DFT results

According to GGA-PBEsol, a substitutional lead impurity at the scandium site (Pb$_{Sc}$) in 3R-CuScO$_{2}$ (1-in-13 replacement) has a theoretical largest gap near E$_{F}$ of 2.041 eV and a theoretical HOMO-LUMO gap of 0.085 eV. In experiments on undoped CuScO2 (3-layer polytype, R-3m), the optical gap is 3.88 eV (powder, UV-vis absorption spectra). At the mTASK level, Ga$_{3}$InN$_{4}$ (P-4m2) shows a theoretical largest gap near E$_{F}$ of 1.654 eV and a theoretical HOMO-LUMO gap of 1.654 eV. Experiment gives Ga3InN4 (alloy, P63mc) a band gap of 2.55 eV (film, 105 nm, 295 K, optical transmission). At the HSE level, a substitutional gallium impurity at the mercury site (Ga$_{Hg}$) (site 1 of 2) in Zn$_{3}$Hg$_{2}$Te$_{5}$ (Cm) (1-in-6 replacement) shows a theoretical largest gap near E$_{F}$ of 0.600 eV and a theoretical HOMO-LUMO gap of 0.000 eV. According to HSE, Ga substituting for Sc (site 2 of 3) in Y2Sc3AlN6 (C2) (1 in 9) has a theoretical largest gap near E$_{F}$ of 1.601 eV and a theoretical HOMO-LUMO gap of 1.601 eV. According to DSH, LiAg2BiCl6 (R3) has a theoretical largest gap near E$_{F}$ of 5.297 eV and a theoretical HOMO-LUMO gap of 5.297 eV. At the r²SCAN level, a neutral interstitial lithium atom (Li$_{i}$) in KFrCl$_{2}$ (R-3m) (28 atoms per supercell) (remark: doubtful: the moment doesn't fit the electron count, so bands are partly filled on this k-mesh) shows a theoretical largest gap near E$_{F}$ of 4.559 eV and a theoretical HOMO-LUMO gap of 0.000 eV. According to GGA-PBEsol, h-WO$_{3}$ (P6/mmm) has a theoretical largest gap near E$_{F}$ of 0.613 eV and a theoretical HOMO-LUMO gap of 0.613 eV. In experiments on WO3 (hexagonal, P6/mmm), the optical gap is 3.17 eV (nanostructure, hydrothermal nanosheet film grown with 20% ethanol, UV-Vis Tauc plot). According to DD-RSH-CAM, monoclinic ZrO$_{2}$ has a theoretical largest gap near E$_{F}$ of 6.310 eV and a theoretical HOMO-LUMO gap of 6.310 eV. As measured, ZrO2 (P21/c) has a band gap of 5.5 eV. At the BLYP level, a substitutional bismuth impurity at the zirconium site (Bi$_{Zr}$) in ZrSnS$_{3}$ (Pnma) (1-in-8 replacement) shows a theoretical largest gap near E$_{F}$ of 1.048 eV and a theoretical HOMO-LUMO gap of 0.000 eV. As measured, undoped ZrSnS3 (Pnma) has a band gap of 1.16 eV (powder, optical measurement). According to HSE12s, Ir substituting for Si (site 2 of 3) in 6H-SiC (P63mc) (1 in 24) has a theoretical largest gap near E$_{F}$ of 1.087 eV, a theoretical HOMO-LUMO gap of 0.038 eV, a total spin magnetic moment of the cell of 1 Bohr magnetons and a maximum atom-resolved spin moment of 0.370 Bohr magnetons. Experimentally, undoped SiC (6H, P63mc) has a band gap of 3.02 eV (298 K). At the HSE level, a neutral native carbon interstitial (C$_{i}$) in CaCO$_{3}$ (P-1) (30 atoms per supercell) shows a theoretical largest gap near E$_{F}$ of 3.559 eV and a theoretical HOMO-LUMO gap of 3.559 eV. At the GGA-PBEsol level, a neutral vacancy on the titanium sublattice (V$_{Ti}$) in TiRb$_{2}$BrI$_{5}$ (I4mm) (36 atoms per supercell) shows a theoretical largest gap near E$_{F}$ of 0.745 eV and a theoretical HOMO-LUMO gap of 0.745 eV. At the r2SCAN+rVV10 level, a neutral vacancy on the antimony sublattice (V$_{Sb}$) (site 2 of 3) in BiSn$_{2}$Sb$_{3}$Te$_{8}$ (Cm) (42 atoms per supercell) shows a theoretical largest gap near E$_{F}$ of 0.355 eV and a theoretical HOMO-LUMO gap of 0.000 eV. At the GGA-PBEsol level, a substitutional chlorine impurity at the selenium site (Cl$_{Se}$) (site 7 of 8) in Zn$_{3}$Cd$_{2}$Mg$_{3}$Se$_{8}$ (Pm) (1-in-16 replacement) shows a theoretical largest gap near E$_{F}$ of 1.004 eV and a theoretical HOMO-LUMO gap of 0.000 eV. According to HSE, a neutral vacancy on the hydrogen sublattice (V$_{H}$) (site 4 of 4) in ZnN$_{2}$H$_{4}$Te (P2$_{1}$) (32 atoms per supercell) has a theoretical largest gap near E$_{F}$ of 1.854 eV, a theoretical HOMO-LUMO gap of 1.854 eV and a total spin magnetic moment of the cell of 1 Bohr magnetons. According to HSE06+D3(BJ), a neutral native gallium interstitial (Ga$_{i}$) in Ga$_{7}$InSe$_{5}$S$_{3}$ (P3m1) (48 atoms per supercell) (remark: doubtful) has a theoretical largest gap near E$_{F}$ of 1.662 eV.